DFT results

We ran DFT-PBE on a neutral missing N atom (V<sub>N</sub>) in ScInN<sub>2</sub> (R-3m, rhombohedral) (28-atom supercell under +2% (0001) biaxial strain ({111} of the parent cubic lattice), pure-element chemical potentials) and found that its E<sub>form</sub> is 2.46 eV.
We ran PBE+D3 on a Zn<sub>2</sub>SSe(11-20) slab (P3m1, trigonal) (d<sub>slab</sub> = 7.8 Å) and found that its E<sub>vac</sub> − E<sub>CBM</sub> is 3.50 eV.
When the (100) surface of Pt2GeSi (Pmn21) (5.5 Å film) is calculated with DFT-PBE, the electron work function is 4.76 eV.
When AuCu3-type LuGa<sub>3</sub> is calculated with SCAN, the Fermi-surface average of v<sub>F</sub> is 8.461 10⁵ m/s.
In experiments on TiO2 (rutile, P42/mnm), the mean surface energy is 2.2 J/m² (anhydrous surface). When the (100) surface of TiO2(B) (C2/m) (11.5 Å film) is calculated with SevenNet-0 (machine-learned potential), the γ<sub>surf</sub> is 0.69 J m-2.
We ran PET-OMat-S (machine-learned potential) on neutral antisite Te on the Pb sublattice (Te<sub>Pb</sub>) in PbMgSeTe (R3m, rhombohedral) (28-atom supercell, referenced to the pure elements) and found that its E<sub>form</sub> is 1.78 eV.
We ran DFT-PBEsol on a Sn<sub>4</sub>GeS<sub>3</sub>Te<sub>2</sub>(010) slab (R3m, rhombohedral) (d<sub>slab</sub> = 6.2 Å) and found that its E<sub>vac</sub> − E<sub>CBM</sub> is 4.18 eV.
When a RhTaO<sub>4</sub>(110) slab (I4<sub>1</sub>md, tetragonal) (d<sub>slab</sub> = 4.7 Å) is calculated with DFT (LDA) (remark: doubtful: it includes the strain energy of another functional's geometry), the γ<sub>surf</sub> is 1.60 J m-2.
We ran DFT-PBE on a neutral missing Mg atom (V<sub>Mg</sub>) (site 2 of 2) in Mg<sub>2</sub>GeSiN<sub>4</sub> (I-4, tetragonal) (40-atom supercell) and found that its calculated largest energy gap near the Fermi level is 2.780 eV and its calculated HOMO-LUMO energy gap ΔE<sub>HL</sub> is 0.000 eV.
When As (R-3m) is measured, the volume is 21.30 Å³/atom (4 K, diffraction). When gray As (R-3m) is calculated with DFT (LDA), the cell volume per atom is 20.5 Å³ per atom.
When the (001) surface of Ru3Ga4 (C2/m) (4.8 Å film) is calculated with DFT-PBEsol, the γ<sub>surf</sub> is 1.62 J m-2.
Experimentally, ZrGeO4 (I41/a) has a volume of 10.41 Å³/atom (diffraction). We ran MACE-MPA-0+D3(BJ) (machine-learned potential) on scheelite zirconium orthogermanate and found that its cell volume per atom is 10.7 Å³ per atom.
Experimentally, In2Si2O7 (C2/m) has a volume of 11.89 Å³/atom (300 K, diffraction). When thortveitite-type indium pyrosilicate is calculated with DFT-PBE, the cell volume per atom is 12.4 Å³ per atom.
We ran DFT-r2SCAN on Mg4AgAu3 (Im-3m) and found that its cell volume per atom is 17.5 Å³ per atom.
When the (100) surface of matlockite-type SrFBr (P4/nmm) (10.5 Å film) is calculated with DFT-PBE, the E<sub>vac</sub> − E<sub>CBM</sub> is 1.60 eV.
We ran DFT (LDA) on HfZrTi<sub>2</sub>O<sub>8</sub> (P1, triclinic) (remark: doubtful: it includes the strain energy of another functional's geometry) and found that its E<sub>f</sub> is -3.67 eV per atom.